Simulation summary

Cu1 Sr2 (space group C2/m, monoclinic), (0 1 0) surface plane, 8.6 Å thick film by r2SCAN+D3(BJ)-ATM -> E_surf 0.6 J m⁻²
Bi5Se8 (space group F-43m), (001) surface, 17.9 Å film by HISS (remark: doubtful: it includes the strain energy of another functional's geometry) -> E_surf 0.1 J m⁻²
As1 Rh1 S1 (space group P213, cubic), (0 0 1) surface plane, 11.5 Å thick film by r2SCAN+D3(BJ) -> E_surf 1.5 J m⁻²
In3 Ir2 (space group P-3m1, trigonal), (0001) surface plane, 5.5 Å thick film by HISS (remark: doubtful: it includes the strain energy of another functional's geometry) -> E_surf 1.3 J m⁻²
Al2 Se4 Zn1 (space group I-42m, tetragonal), (1 0 1) surface plane, 4.9 Å thick film by HSE06 hybrid DFT -> E_surf 0.4 J m⁻²
Al1 Ta1 (space group I41/amd, tetragonal), (1 0 1) surface plane, 10.7 Å thick film by r2SCAN+SOC (remark: doubtful: it includes the strain energy of another functional's geometry) -> E_surf 2.2 J m⁻²
Nb5 W3 (space group P4/mmm, tetragonal), (1 1 0) surface plane, 4.5 Å thick film by r2SCAN+SOC -> E_surf 2.7 J m⁻²
Hf2 N4 Ti1 Zr1 (space group P3m1, trigonal), (11-20) surface plane, 6.2 Å thick film by SOGGA (remark: doubtful: it includes the strain energy of another functional's geometry) -> E_surf 2.8 J m⁻²
Mo (space group Pm-3n), (001) surface, 5.6 Å film by DFT-LDA (remark: doubtful: it includes the strain energy of another functional's geometry) -> E_surf 3.4 J m⁻² [experimental value: Mo (Im-3m): mean surface energy 3 J/m²]
La1 Rh2 (space group P63/mmc, hexagonal), (10-10) surface plane, 13.9 Å thick film by r2SCAN+SOC (remark: doubtful: it includes the strain energy of another functional's geometry) -> E_surf 1.5 J m⁻²
Ga1 Pd2 Sr2 (space group Fdd2, orthorhombic), (1 0 0) surface plane, 5.1 Å thick film by HSE06 hybrid DFT (remark: doubtful: it includes the strain energy of another functional's geometry) -> E_surf 0.8 J m⁻²
N1 Sb2 Sr4 (space group I4/mmm, tetragonal), (1 0 0) surface plane, 12.6 Å thick film by DFT (PBEsol) -> E_surf 0.7 J m⁻²
Al2 Ga3 Sb5 (space group C2, monoclinic), (1 0 0) surface plane, 14.5 Å thick film by SOGGA (remark: doubtful: it includes the strain energy of another functional's geometry) -> E_surf 0.7 J m⁻²
Cu1 Rh3 Sc4 (space group P4/mmm, tetragonal), (1 1 0) surface plane, 4.5 Å thick film by HSE06 hybrid DFT (remark: doubtful: it includes the strain energy of another functional's geometry) -> E_surf 1.5 J m⁻²
Ag1 F6 K1 (space group R-3m, rhombohedral), (11-20) surface plane, 11.5 Å thick film by HSE06 hybrid DFT -> E_surf 0.1 J m⁻²
Cu2 Hf1 S3 (space group P21/m, monoclinic), (1 0 0) surface plane, 12.1 Å thick film by SOGGA (remark: doubtful: it includes the strain energy of another functional's geometry) -> E_surf 0.3 J m⁻²